Simulation summary

[r2SCAN] BaNi8P4 (space group I4/m): K0 = 154 GPa
[r2SCAN] MgRu4Si3 (space group Im-3m): K0 = 252 GPa
[r²SCAN+D4] monoclinic As2Te3: K0 = 24 GPa [experimental value: bulk modulus 24 GPa (powder, high-pressure X-ray diffraction)]
[r2SCAN] CaBi3O6 (space group R-3): K0 = 85 GPa
[r²SCAN+rVV10] BaPbCl2F2 (space group P4/nmm): K0 = 55 GPa
[r2SCAN] Ti2ON (space group P4/mmm): K0 = 255 GPa
[r²SCAN+D4] Sc4GeTe4 (space group C2/m): K0 = 50 GPa
[r2SCAN] Mn7Ni9 (space group I4/mmm): K0 = 160 GPa
[r2SCAN] betaII-Li2ZnSiO4: K0 = 103 GPa
[r2SCAN] Sr6HfO8 (space group Fm-3m): K0 = 94 GPa
[r2SCAN] Ti3SiC2 MAX phase: K0 = 193 GPa [experimental value: bulk modulus 206 GPa (diamond-anvil cell XRD)]
[r²SCAN+rVV10] HgZnSeS (space group R3m): K0 = 65 GPa
[r2SCAN] Cu2Al2Te3S (space group C2): K0 = 62 GPa
[r²SCAN+rVV10] Y2Sn3Sb (space group Amm2): K0 = 66 GPa
[r2SCAN] Co4Zn (space group I4/m): K0 = 187 GPa
[r2SCAN] TiVC2 (space group R-3m): K0 = 293 GPa
[r2SCAN] ZnInAlTe4 (space group I-4): K0 = 31 GPa
[r2SCAN] ScInN2 (space group Pna21): K0 = 143 GPa
[r²SCAN+rVV10] BeGeAsP (space group Cc): K0 = 86 GPa
[r2SCAN] Y3ZrN4 (space group Cmmm): K0 = 193 GPa
[r²SCAN+rVV10] Sn5Te6 (space group R-3m): K0 = 36 GPa
[r2SCAN] Cu2CdSnSeS3 (space group Cm): K0 = 69 GPa
[r²SCAN+U] ZnFe2Sb2O8(OH)2 (space group P21/c): K0 = 66 GPa
[r2SCAN] RbCu5Se3 (space group Pmma): K0 = 36 GPa